First-principles data

When gallium monoarsenide [P4$_{2}$/mnm] is calculated with hybrid DFT (HSE06), the computed band gap is 1.32 eV. Measurements on GaAs (F-43m) find a band gap of 1.5 eV (0 K).
When Ga4Te3Se3 [P1] (at 8 GPa) is calculated with DFT (r2SCAN), the lowest q = 0 optical phonon frequency ν$_{opt}$ (minus sign if imaginary) is 43.57 cm^-1, the mean electronic dielectric constant ε$_{∞}$ is 9.346 and the n$_{avg}$ (long-wavelength limit, mean over directions) is 3.057.
When rhombohedral elemental antimony (under +2.25% shear between [1$\bar{1}$00] and [0001]) is calculated with hybrid DFT (HSE06) (remark: without LO-TO splitting), the highest phonon wavenumber at q = 0 (without LO–TO splitting) is 167 cm^-1. In the lab, unstrained Sb (R-3m) shows a highest zone-centre phonon of 150.8 cm⁻¹ (single crystal, 290 K, femtosecond pump-probe reflectivity).
We ran DFT (r2SCAN) on HfMnAu$_{4}$ [C2/m] (under +3% shear between [010] and [100]) and found that its lowest q = 0 optical phonon frequency ν$_{opt}$ (minus sign if imaginary) is 64.99 cm^-1.
We ran DFT (r2SCAN) on MgO [P42/mnm] (-0.5% uniaxial strain along [110]) and found that its lattice parameter along the a axis is 5.476 Å, its lattice parameter c is 3.270 Å, its crystal density is 2.730 g/cc, its mean NN distance is 1.947 Å, its d$_{min}$(Mg–first shell) is 1.946 Å and its longest Mg–X distance (X = first-shell neighbor) is 1.990 Å. Experimentally, unstrained MgO (periclase, Fm-3m) has a density of 3.6 g/cm³ (298 K).
When MgCd$_{2}$ZnS$_{4}$ [Pmm2] is calculated with hybrid DFT (HSE06), the computed band gap is 2.83 eV.
We ran r2SCAN+SOC on GaAl4PAs4 [Imm2] (at 6 GPa) and found that its computed minimum direct energy gap is 1.758 eV.
We ran hybrid DFT (HSE06) on In2Ga2Sb3As [P3m1] and found that its N(E) within ~0.2 eV of E$_{F}$ is 0.038 states/eV per atom.